PBE gives Al3SbAs2 (P3m1, trigonal) (-1.5% biaxial strain parallel to (0001)) a lowest zone-center optical phonon frequency (negative if imaginary) of 52.32 cm-1.
Experimentally, In2Si2O7 (C2/m) has a volume of 11.89 Å³/atom (300 K, diffraction). PBEsol gives thortveitite-type In2Si2O7 a cell volume per atom of 12 Å³/atom.
PBEsol predicts that ScAlGaN3 (Cm, monoclinic) has an E_form of -1.2 eV atom⁻¹.
PBEsol predicts that InAlO3 (R3c, rhombohedral) (+1% equibiaxial strain in (11-20), other strain components zero) (remark: doubtful) has a reciprocal of the direction-averaged inverse hole effective mass of 2.630 mₑ.
LDA predicts that LiSbSe2 (Cm, monoclinic) has a cell volume per atom of 22 Å³/atom.
PBEsol predicts that ordered Hf0.5Zr0.5C (R-3m, rhombohedral) (+2.4% biaxial strain parallel to (11-20)) has a cell volume per atom of 13 Å³/atom.
LDA gives BAlAsBi (P3m1, trigonal) a lowest zone-center optical phonon frequency (negative if imaginary) of 51.58 cm-1.
PBEsol predicts that MgPbSSe (R3m, rhombohedral) has a reciprocal of the direction-averaged inverse hole effective mass of 0.281 mₑ.
PBE predicts that Sr2CoWS6 (Fm-3m, cubic) (P = 4 GPa) has a total magnetic moment per atom of 0.1 Bohr magnetons per atom.
Experimentally, GaAs (F-43m) has a volume of 22.59 Å³/atom (diffraction). LDA predicts that wurtzite GaAs has a cell volume per atom of 22 Å³/atom.
GW (G0W0 from PBE) gives TiGeO4 (Cmmm, orthorhombic) a theoretical E_gap of 2.7 eV.
In the lab, Se (P3221) shows a smallest direct gap of 1.95 eV (at an unstated temperature). r2SCAN+rVV10 gives trigonal Se (P3221, trigonal) a theoretical minimum vertical band gap of 1.199 eV.
SevenNet-0 (machine-learned potential) gives phenacite-type Ge3N4 (input structure in space group P63/m) a cell volume per atom of 13 Å³/atom.
PBE predicts that ordered Ga2.5Al0.5N2P (P3m1, trigonal) (-3% biaxial strain parallel to (0001)) has a strain along the (0001) plane normal of 1.772 %.
Measurements on CdCO3 (R-3c) find a volume of 11.39 Å³/atom (diffraction). PET-OMat-S (machine-learned potential) predicts that CdCO3 (Pnma) has a cell volume per atom of 11 Å³/atom.
PBEsol gives rock-salt LaN (Fm-3m, cubic) (-1.2% strain applied along the [001] axis) a theoretical E_gap of 0.0 eV.
SevenNet-0 (machine-learned potential) gives Hf3Au4 (R-3, rhombohedral) a bulk modulus K of 153 GPa.
LDA gives perovskite Ti3AlC an average DOS within approximately ±0.2 eV of the Fermi level of 0.612 states/eV per atom.
PBE gives MoCrS4 (P-6m2, hexagonal) (+1.2% biaxial strain parallel to (0001)) (remark: doubtful: the gap is so narrow that the bands may be crossed or inverted) a theoretical E_gap of 0.1 eV.
mBJ predicts that ordered In0.75Ga0.25Sb (P-43m, cubic) (remark: doubtful: the gap is so narrow that the bands may be crossed or inverted) has a theoretical minimum vertical band gap of 0.121 eV.
PBEsol gives TaP (P-6m2, hexagonal) a lowest zone-center optical phonon frequency (negative if imaginary) of 346.8 cm-1.
rev-vdW-DF2 gives PbSiCSn (Pmm2, orthorhombic) an a-axis length of 3.130 Å, a length of lattice vector b of 3.412 Å, a c of 8.507 Å, a D_calc of 6.690 g/cc and a mean nearest-neighbor separation of 2.216 Å.
LDA+U predicts that spinel ZnCr2O4 (+1.2% biaxial strain parallel to (001)) (remark: not the ground state) has a largest local magnetic moment (spin contribution) of 2.936 μ_B.
PET-OMat-S (machine-learned potential) gives RhCo6Ni (Pm, monoclinic) a lowest zone-center optical phonon frequency (negative if imaginary) of 88.11 cm-1.
Measurements on MgGeN2 (Pna21) find a band gap of 4.28 eV (film, optical transmittance). GW (G0W0 from PBE) predicts that MgGeN2 (P3m1, trigonal) (P = 8 GPa) has a theoretical minimum vertical band gap of 1.717 eV.
SCAN gives ZrCuSiAs (P4/nmm, tetragonal) a theoretical E_gap of 0.0 eV.
LDA gives a sheet of GeSe (both in-plane lattice constants changed by -0.5%) (remark: doubtful) an ionization energy of 5.8 eV.
PBE predicts that NdLaCo10 (Pmmm) (-1.5% biaxial strain in the (100) plane) (remark: doubtful) has a spin polarization ratio near the Fermi energy of -43.62 %.
PBEsol gives PdCo2Si6 (P-3m1, trigonal) a cell volume per atom of 14 Å³/atom.
As measured, BaTiO3 (tetragonal, P4mm) has a smallest direct gap of 3.13 eV (single crystal, 298 K, from k^2 extrapolation, optical absorption edge). PBE0 predicts that BaTiO3 (Amm2, orthorhombic) has a theoretical minimum vertical band gap of 4.591 eV.
PW91 predicts that Ir3Co (Cmmm, orthorhombic) has a total magnetic moment per atom of 0.0 Bohr magnetons per atom.
Experimentally, W0.5Mo0.5SSe (alloy, P63/mmc) has an optical gap of 1.74 eV (nanostructure, UV-Vis absorbance). PBE+D3(BJ) predicts that ordered W0.5Mo0.5SSe (P-6m2, hexagonal) (+1% strain applied along the [1-100] axis) has a theoretical minimum vertical band gap of 0.623 eV.